When ordered In₁.₅Ga₀.₅Te₅ (#8) is calculated with PET-OMAD-S+D3(BJ) (machine-learned potential), the polycrystalline shear modulus in the Voigt-Reuss-Hill approximation is 15.74 GPa, the VRH Young's modulus is 40.32 GPa, the highest Γ-point phonon frequency of the simulation cell is 226.2 1/cm, the Ga₂Te₅–In₂Te₅ mixing energy (Cmc21 endmembers as reference) is 3.140 meV per atom and the ν (Hill average) is 0.281. We ran BEEF-vdW on Nb₂CrMn₃Ru₆ (#12) and found that its density of electronic states g(E) within roughly 0.4 eV on either side of the Fermi level is 0.833 states/eV per atom, its electron spin polarization in an energy window around EF is 55.94 % and its largest atomic spin magnetic moment is 3.221 Bohr magnetons. When an arsenic substitutional on phosphorus (site 1 of 2) in Ba₃In₂P₄ (#15) (1/16 substitution) is calculated with PBEsol+D3(BJ) (remark: doubtful: it includes the strain energy of another functional's geometry), the substitutional energy is -0.10 eV. When neutral hafnium on the niobium site in HfNb₂IrO₈ (#65) (24-atom supercell) is calculated with DFT-PBEsol, the density of electronic states g(E) within roughly 0.4 eV on either side of the Fermi level is 0.123 states/eV per atom. We ran DFT-PBEsol on the (101̄0) facet of TaCrAlC (#186) (t_film = 12.9 Å) and found that its E_vac − EF is 4.20 eV. When LaPdSn (#189) is calculated with PBEsol+DMFT, the maximum dynamically screened moment of a d shell in the paramagnetic state is 0.011 Bohr magnetons, the largest instantaneous d-electron local moment is 0.739 Bohr magnetons and the quasiparticle mass enhancement factor m*/mb is 1.006. We ran hybrid DFT (HSE06) on the (112̄0) facet of hcp Sn (t_film = 10.1 Å) (remark: doubtful) and found that its density of electronic states g(E) within roughly 0.2 eV on either side of the Fermi level is 0.507 states/eV per atom. We ran AM05 on the (112̄0) facet of LaPdCuGa (#160) (t_film = 4.3 Å) and found that its density of electronic states g(E) within roughly 0.2 eV on either side of the Fermi level is 0.925 states/eV per atom. When a molybdenum substitutional on aluminum (site 3 of 3) in WAl₅ (#182) (1/30 substitution) is calculated with DFT-PBEsol, the density of electronic states g(E) within roughly 0.4 eV on either side of the Fermi level is 0.292 states/eV per atom. We ran DFT-PBEsol on a niobium substitutional on scandium in ScCu₅Sn₂ (#123) (1/4 substitution) and found that its substitutional energy is 1.28 eV. When a neutral indium vacancy in Rh₂InP (#59) (32-atom host supercell, chemical potentials taken from the elemental phases) is calculated with hybrid DFT (HSE06) (remark: doubtful: it includes the strain energy of another functional's geometry), the E_f is 2.66 eV. When neutral sodium on the silver site in Na₂AgAsS₄ (#82) (32-atom host supercell, chemical potentials taken from the elemental phases) is calculated with hybrid DFT (HSE06) (remark: doubtful: it includes the strain energy of another functional's geometry), the E_f is -1.81 eV. We ran DFT (LDA) on the (100) facet of Zr₃InC (#12) (t_film = 9.7 Å) and found that its E_vac − EF is 4.03 eV. When the (100) facet of ordered Cd₀.₈Zn₀.₂S₀.₈Te₀.₂ (#44) (t_film = 8.3 Å) is calculated with r2SCAN+rVV10, the γ_surf is 0.49 J/m^2. When a neutral nitrogen vacancy in Fe₇GaN₂ (#225) (40-atom supercell) is calculated with DFT-PBEsol (remark: doubtful), the net spin magnetisation per cell is 45.33 Bohr magnetons. When neutral antimony on the phosphorus site in Ga₆P₂As₃Sb (#25) (24-atom host supercell, chemical potentials taken from the elemental phases) is calculated with optB86b-vdW (remark: doubtful: it includes the strain energy of another functional's geometry), the E_f is 0.97 eV. When ordered Hf₀.₇₅Zr₀.₂₅S₀.₅Se₁.₅ (#156) is calculated with rVV10, the calculated maximum bandgap in the neighbourhood of the Fermi energy is 0.328 eV and the calculated HOMO-LUMO gap is 0.328 eV. When a (101̄1)-oriented film of Ta₇Cr₆ (thickness of about 8 Å, with substitution of the outermost Cr by Fe) is calculated with DFT-PBEsol, the magnetic moment is 0.18 μB/atom. When a lead substitutional on niobium (12-fold site) in Nb₅Te₄ (#87) (1/15 substitution) is calculated with r2SCAN-L (remark: doubtful: it includes the strain energy of another functional's geometry), the substitutional energy is 2.23 eV. When VTeSe4 (C2/m) is calculated with DFT (LDA) (remark: doubtful: it includes the strain energy of another functional's geometry), the ΔHf is -0.23 eV/atom. When the (100) facet of PrMnGe (#129) (t_film = 4.0 Å) is calculated with DFT (r2SCAN) (remark: doubtful: the cell isn't fully relaxed), the γ_surf is 1.05 J/m^2. We ran r2SCAN+D3(BJ) on a chlorine substitutional on selenium (site 1 of 5) in ordered Sn₀.₇₅Ge₀.₂₅S₀.₇₅Se₁.₂₅ (#6) (1/10 substitution) and found that its a-axis lattice constant is 6.419 Å, its cell length b is 3.720 Å, its lattice parameter c is 12.26 Å, its mean dopant–neighbour distance over the 3 closest atoms is 2.755 Å and its per-atom volume change ΔV/V0 is 0.360 %. When Ba₆Se₄S (#12) is calculated with PET-OMAD-S (machine-learned potential), the aggregate shear-wave velocity VS is 2.047 km/s and the θD from the mean sound velocity is 202.8 K. We ran r2SCAN-L on SnAu (Pm-3m) (remark: doubtful: it includes the strain energy of another functional's geometry) and found that its ΔHf is 0.06 eV/atom. In the lab, SnAu (NiAs type, P63/mmc) shows a formation enthalpy of -30.1 kJ/mol (298 K). When hexagonal FeGe is calculated with DFT (LDA), the calculated energy gap is 0.00 eV. In experiments on it, the band gap is 0 eV (hexagonal kagome (CoSn type), metallic, no gap). When the (001) surface of CaIrGa4 (Pmma) (13.8 Å film) is calculated with DFT (r2SCAN), the γ_surf is 1.07 J/m^2. We ran DFT (r2SCAN) on the (111) facet of YbPb₃ (#221) (t_film = 8.3 Å) and found that its E_vac − EF is 3.69 eV. We ran DFT-PBEsol on a neutral As-on-Sb antisite (site 1 of 2) in In2Ga2AsSb3 (Amm2) (32-atom cell, from the pure elements) and found that its E_f is -0.27 eV. When TiAgAl2 (P4mm) is calculated with DFT-PBEsol, the density of electronic states g(E) within roughly 0.2 eV on either side of the Fermi level is 0.558 states/eV per atom, the average Fermi velocity is 3.840 10⁵ m/s, the polycrystalline shear modulus in the Voigt-Reuss-Hill approximation is 33.69 GPa, the VRH Young's modulus is 91.55 GPa, the elastic stiffness coefficient c11 is 153.3 GPa and the elastic stiffness coefficient c12 is 76.52 GPa. When the (100) facet of Pd₄AuIn (#12) (t_film = 8.4 Å) is calculated with vdW-DF-C09 (remark: doubtful: it includes the strain energy of another functional's geometry), the γ_surf is 2.01 J/m^2. When an oxygen substitutional on boron (site 1 of 3) in BaYB₁₂ (#123) (1/24 substitution) is calculated with AM05, the density of electronic states g(E) within roughly 0.4 eV on either side of the Fermi level is 0.077 states/eV per atom. When a neutral Pd-on-Cu antisite (next to 8 Cu, 2 Pd and 2 Pt) in PtPdCu6 (P4/mmm) (32-atom cell) is calculated with DFT (r2SCAN), the density of electronic states g(E) within roughly 0.4 eV on either side of the Fermi level is 0.414 states/eV per atom.